Simulation summary

DFT (r2SCAN) predicts that HfZrCN in P-6m2, #187 (SL with (m, n) = (4, 4)) has a DOS within ~0.4 eV of E_F of 0.230 states/eV per atom.
In the lab, Ni (Fm-3m) shows a volume of 10.94 Å³/atom (293 K, diffraction). DFT (PBE) gives nickel (Ni) in Fm-3m, #225 an atomic volume of 10.9 Å³/atom.
DFT (PBE) predicts that VCoCuAl in P4mm has a net magnetization of 0.17 μB/atom.
DFT (PBEsol) predicts that Ga3SbPAs in Pmm2 (1 + 1 superlattice) has a mean interatomic distance between antimony and its 4 nearest neighbouring atoms of 2.588 Å.
PBE+SOC predicts that ZnTiCSe in Pmm2, #25 has a DOS within ~0.4 eV of E_F of 0.181 states/eV per atom.
DFT (PBE) predicts that MnFeCo2Pt2Ni2 in Pmmm (2 + 2 superlattice) has an atomic volume of 12.6 Å³/atom.
DFT (LDA) predicts that PdBrCl in P2/c (2 + 2 superlattice) has a ΔH_f of -0.60 eV atom⁻¹.
Experiment gives ZrN (Fm-3m) a volume of 11.99 Å³/atom (diffraction). rev-vdW-DF2 gives zirconium nitride (ZrN) in P6_3/mmc, #194 an atomic volume of 12.7 Å³/atom.
rVV10 predicts that a freestanding sheet of SnBiSbTe4 (two monolayers stacked with a 180° twist, tellurium above bismuth) (remark: doubtful) has an ionization potential (IP) of 5.12 eV.
PBE+D3(BJ) predicts that WSSe in Cm, #8 has a lattice parameter a of 12.67 Å, a cell parameter along the b axis of 3.221 Å, a cell length c of 5.573 Å, a density of 8.722 g/cc, a mean nearest-neighbor separation of 2.448 Å and a β (conventional cell) of 99.17 deg.
DFT (PBEsol) predicts that Mn2RhCo in Fm-3m has a DOS within ~0.4 eV of E_F of 0.752 states/eV per atom, a spin polarization near the Fermi level of 69.38 % and a largest single-site spin moment (m_max) of 3.060 μ_B.
DFT (PBE) gives Ag2YInTe4 in P2221 (2 + 2 superlattice) a m_e* of 0.17 m0.